Simulation summary

With HSE, we obtain for TaRuS4 (P21/c) (at 5 GPa) a computed band gap of 0.00 eV.
With LDA, we obtain for SnSi5 (P-3m1) a computed band gap of 0.00 eV.
Calculations on TiC (P-6m2) with WC yield a computed band gap of 0.00 eV.
Calculations on wurtzite BeS (P63mc) with SCAN yield a computed band gap of 4.12 eV. Measurements on BeS (F-43m) find a band gap of 5.5 eV.
Calculations on Fe4CoNi3 (I4/mmm) (+3% uniaxial strain parallel to [001]) with r²SCAN yield a computed band gap of 0.00 eV.
Calculations on Na2CdGe (F-43m) with LDA yield a computed band gap of 0.00 eV.
Calculations on Ta2O5 (Pbam) (strained +2.25% in shear between [010] and [100]) with GGA-PBE yield a computed band gap of 2.99 eV. When unstrained Ta2O5 (phase not stated) is measured, the band gap is 4.0 eV (approximate).
Calculations on CdNiSe2 (R3m) (+1.6% biaxial strain in the (0001) plane, other dimensions held) with r²SCAN yield a computed band gap of 0.00 eV.
With HSE06@PBE, we obtain for rock-salt SrSe a computed band gap of 3.16 eV. In experiments on it, the band gap is 3.81 eV (NaCl type, single crystal, 2 K, indirect, X conduction band to Gamma valence band).
With HSE06+D4, we obtain for Al3PAs2 (Imm2) a computed band gap of 2.13 eV.
With PBE0@PBE, we obtain for 4H-SiC (+3.6% isotropic strain within the (0001) plane) a computed band gap of 3.50 eV. Experimentally, unstrained SiC (4H, P63mc) has a band gap of 3.26 eV (300 K).
With B3LYP, we obtain for cubic K2TeCl6 a computed band gap of 3.60 eV.
Calculations on Ga3Al3As2PSb3 (P31m) (ordered, space group P31m, 33% unlike pairs) with PBEsol0 yield a computed band gap of 1.48 eV.
Calculations on defect chalcopyrite HgAl2Se4 (I-4) (+1.5% biaxial strain in the (110) plane) with HSE06@PBE yield a computed band gap of 2.30 eV.
Calculations on a sheet of SnPtS4 with HSE06@PBE yield a computed band gap of 2.10 eV.
With LDA, we obtain for RbO3Cl (R3m) a computed band gap of 5.14 eV.
Calculations on Rb2AgInCl6 double perovskite (using the Cs2AgInCl6 cell parameters) with rSCAN yield a computed band gap of 1.42 eV.
Calculations on Ga2Al2SbAs3 (Amm2) (+1.5% uniaxial strain along [010], other dimensions held) with r²SCAN yield a computed band gap of 0.69 eV.
With GW (G₀W₀@PBEsol), we obtain for ordered Ga0.25Al0.75P0.5As0.5 (P3m1) a computed band gap of 1.93 eV.
Calculations on WReO6 (Pmma) (using the WMoO6 cell parameters) with HSE yield a computed band gap of 0.00 eV.
With GGA-PBEsol, we obtain for ScInGa2O6 (P3m1) (under 4 GPa) a computed band gap of 2.10 eV.
With GGA-PBEsol, we obtain for α-GaF3 (remark: doubtful) a computed band gap of 4.99 eV. Experimentally, GaF3 (R-3c) has a band gap of 9.8 eV.
With GGA-PBEsol, we obtain for SrSi2 (P4132) (-3% biaxial strain in the (111) plane) a computed band gap of 0.00 eV. When unstrained SrSi2 (P4332) is measured, the band gap is 0.04 eV (polycrystal, electrical transport).
With GW (G₀W₀@PBE), we obtain for AgCuO (Cmcm) (+3% isotropic strain within the (100) plane) a computed band gap of 1.52 eV.
With rev-vdW-DF2, we obtain for ordered Sn0.2Ge0.8S0.6Te0.4 (R3m) (-1.5% uniaxial strain parallel to [1-100]) (remark: doubtful: the gap is so narrow that the bands may be crossed or inverted) a computed band gap of 0.11 eV.
Calculations on ordered Mg0.5Hg0.5S (R3m) with r²SCAN yield a computed band gap of 1.15 eV.
Calculations on SnGeS2Te2 (Pm) (at 3 GPa) with r2SCAN+D3(BJ) (remark: doubtful: it relaxed to a cell whose proportions differ from the given one's by over 8%) yield a computed band gap of 0.00 eV.
With r²SCAN, we obtain for AlB3N4 (Imm2) a computed band gap of 3.05 eV.
With HSE06@PBE, we obtain for Zn2HfSnO6 (R3) (-1% isotropic strain within the (0001) plane) a computed band gap of 4.62 eV.
Calculations on Ge2SbAsTe5 (P3m1) with GLLB-SC yield a computed band gap of 0.32 eV.
Calculations on Ga2AlPAs2 (I-4m2) (+3% isotropic strain within the (001) plane) with HSE06@PBE yield a computed band gap of 1.34 eV.
Calculations on Cs4SnPI3 (P-6m2) (+1.5% uniaxial strain parallel to [0001]) with GGA-PBE yield a computed band gap of 0.00 eV.